rhombohedral Gd4Ba3O9 (R3), O self-interstitial (O_{i}) | r2SCAN | Eb of one added O atom 0.15 eV | relaxation volume Ω_rel of an interstitial oxygen atom 7.0 Å³ | Δμ_tot of the cell upon incorporation of a single O atom 0.00 μB
monoclinic NbSeS2 (P2_1/m) | optB86b-vdW | total magnetic moment per atom 0.00 μB/atom
rhombohedral Be12Hf5Ba2 (R-3m) | r2SCAN | total magnetic moment per atom 0.02 μB/atom
4H-SiC, doped with 10^18.3 cm⁻³ Ga, grown at 1800 °C with anion share 1 | HSE06 defect energies with PBEsol corrections in mass action | dopant chemical potential relative to saturation -0.475 eV
NV⁻ in diamond with cap Si+Si+Si at (+1.2, +1.2, 0)% strain | VASP (HSE06) | ZFS parameter D 2735 MHz | rhombic zero-field splitting parameter E 6.04 MHz | a_iso(¹³C) at C1 97.0 MHz | ¹³C anisotropic hyperfine parameter b (C1 site) 28.2 MHz
tetragonal LuLaSi (I4/mmm) | r²SCAN+rVV10 | largest atom-resolved magnetic moment 0.27 μB | magnetization 0.13 T | unsigned degree of spin polarisation at EF 36 %
Nb3Os2CuSn3 (P-62m) | r2SCAN | formation energy per atom -0.01 eV per atom
Li2TiTeO6 (Pnn2) | r2SCAN | total magnetic moment per atom 0.00 μB/atom
cubic RhLu (Pm-3m) | r²SCAN+rVV10 | average volume per atom 18.3 A^3/atom [experiment: volume 18.53 Å³/atom (diffraction)]
Mg3As2 (P-4m2) | r2SCAN | ρ 3.10 g cm⁻³ [experiment: Mg3As2 (Mn2O3 type, Ia-3): density 3.148 g/cm³]
monoclinic CrSrO4 (P2_1/m) | r²SCAN+rVV10 | average volume per atom 14.3 A^3/atom [experiment: CrSrO4 (P21/c): volume 14.26 Å³/atom (diffraction)]
tetragonal AuK2(211) surface (I4/mcm) | PBE | vacuum work function 2.26 eV
rhombohedral Be2PoTe (R3m) | r²SCAN+rVV10 | average volume per atom 23.7 A^3/atom
PbGeP2S6 (P21) | HSE06+D3 | calculated band gap 2.64 eV
tetragonal Al2MgS4 (I-4) | r2SCAN | average volume per atom 22.1 A^3/atom [experiment: Al2MgS4 (Pnma): volume 19.10 Å³/atom (diffraction)]
cubic SnPd2Mg (Fm-3m) | r2SCAN | formation energy per atom -0.67 eV per atom